Compound & Space group & System & Method & Result & experiment \\
\hline
ditungsten nitride & I41/amd, No. 141 & keeping the Ti2N lattice & revPBE & near-Fermi-level density of states (DOS, window half-width ≈ 0.2 eV) 0.718 states/eV per atom & - \\
ZrCoBi & F-43m & - & DFT-PBEsol & bulk modulus 134 GPa & - \\
C2 Si1 Ti1 & P-4m2, No. 115 & biaxially strained by -2% in the (110) plane & DFT-PBEsol & orientationally averaged effective hole mass (harmonic average) 1.143 mₑ; Voigt–Reuss–Hill shear modulus 56.95 GPa; VRH Young's modulus 156.0 GPa; ΔE vs. the undeformed cell 5.606 meV per atom; average in-plane stress (σ_xx + σ_yy)/2 (tensile > 0) -3.888 GPa & - \\
As1 B2 N1 & P-4m2, No. 115 & - & DFT-PBEsol & Voigt–Reuss–Hill shear modulus 177.3 GPa; VRH Young's modulus 413.5 GPa; second-order elastic constant C11 443.9 GPa; second-order elastic constant C12 50.34 GPa; second-order elastic constant C13 105.7 GPa; second-order elastic constant C33 447.3 GPa & - \\
Cd1 Mg1 S2 & P3m1, No. 156 & - & DFT (LDA) & V/N 23.0 A^3/atom & - \\
F4 Li1 Na3 & Pm-3m, No. 221 & - & PET-OMAD-S (machine-learned potential) & V/N 11.6 A^3/atom & - \\
magnesia & - & +2% (110) biaxial strain, out-of-plane dimension fixed & rigid-ion Morse (force field) & ΔE vs. the undeformed cell 9.095 meV per atom; average in-plane stress (σ_xx + σ_yy)/2 (tensile > 0) 7.283 GPa & - \\
hcp cadmium metal & P63/mmc, No. 194 & - & DFT-PBEsol & near-Fermi-level density of states (DOS, window half-width ≈ 0.2 eV) 0.231 states/eV per atom; mean magnitude of the group velocity on the Fermi surface 13.44 10⁵ m/s; free-carrier plasma energy averaged over all directions 8.002 eV; ab-plane unscreened plasma frequency 7.626 eV; Drude plasma frequency for light polarized along c 8.707 eV; orientationally averaged ρλ figure of merit 11.87 10⁻¹⁶ Ω m² & - \\
Al1 In3 P4 & P-43m, No. 215 & - & DFT-PBEsol & ΔE_f -0.29 eV atom⁻¹ & - \\
indium(III) nitride & - & - & DFT-PBEsol & bulk modulus 136 GPa & bulk modulus 139 GPa (wurtzite, from measured elastic constants) \\
hexagonal molybdenum phosphide & - & 2 GPa & DFT-PBEsol & V/N 14.0 A^3/atom & MoP (P-6m2) at ambient pressure: volume 14.35 Å³/atom (diffraction) \\
C3 Mo1 W2 & P-6m2, No. 187 & - & DFT-PBEsol & wavenumber of the lowest-lying optical phonon at the Brillouin zone centre (negative if imaginary) 152.5 cm⁻¹; basal-plane ρ_e-ph at 300 K 9.328 μΩ cm; e-ph resistivity at 300 K (I ∥ c) 11.57 μΩ cm; e-ph coupling constant 0.161; electron mean free path (EMFP) at 300 K 23.81 nm & - \\